MACE-MPA-0 (machine-learned potential) run on Ga2HfMg in No. 123 finished: volume = 17.9 Å³/atom
r²SCAN run on F6LiRu in No. 149, under biaxial strain of +2% in the (11-20) plane finished: volume = 12.1 Å³/atom
LDA run on Co2AlSi2 in P-3m1, +2% biaxial strain in the (0001) plane finished: volume = 12.2 Å³/atom
GGA-PBEsol run on B3Pt in No. 187 finished: volume = 8.8 Å³/atom
r²SCAN run on lanthanum trialuminide in No. 59 finished: volume = 22.2 Å³/atom
r²SCAN+rVV10 run on AsS3Sn in No. 148 finished: volume = 25.5 Å³/atom
GGA-PBEsol run on BaIn2Se3Te in No. 5, under biaxial strain of -3% in the (100) plane finished: volume = 30.5 Å³/atom
HISS run on CuLu3Sb2Te2 in No. 115 finished: volume = 36.3 Å³/atom
r²SCAN run on Na4Ni3Pd3 in No. 8 (remark: doubtful) finished: volume = 18.8 Å³/atom
r²SCAN+D3(BJ) run on InBi in F-43m finished: volume = 37.8 Å³/atom; vs lab value: InBi (P4/nmm): volume 29.88 Å³/atom (diffraction)
r²SCAN run on CdCu2S2SiTe2 in No. 5, -2% uniaxial strain parallel to [001] finished: volume = 23.1 Å³/atom
MACE-MPA-0 (machine-learned potential) run on AgBr4I2Na2Y in No. 1 finished: volume = 35.4 Å³/atom
r²SCAN run on AlInSb2 in No. 160 finished: volume = 32.2 Å³/atom
GGA-PBEsol run on CTa2Zr in No. 65 finished: volume = 15.9 Å³/atom
r²SCAN run on barium zinc oxide in No. 152, -2% uniaxial strain parallel to [1-100] finished: volume = 16.7 Å³/atom; vs lab value: unstrained BaZnO2 (P3121): volume 17.00 Å³/atom (diffraction)
r²SCAN run on Mg2Sc in No. 227 finished: volume = 23.3 Å³/atom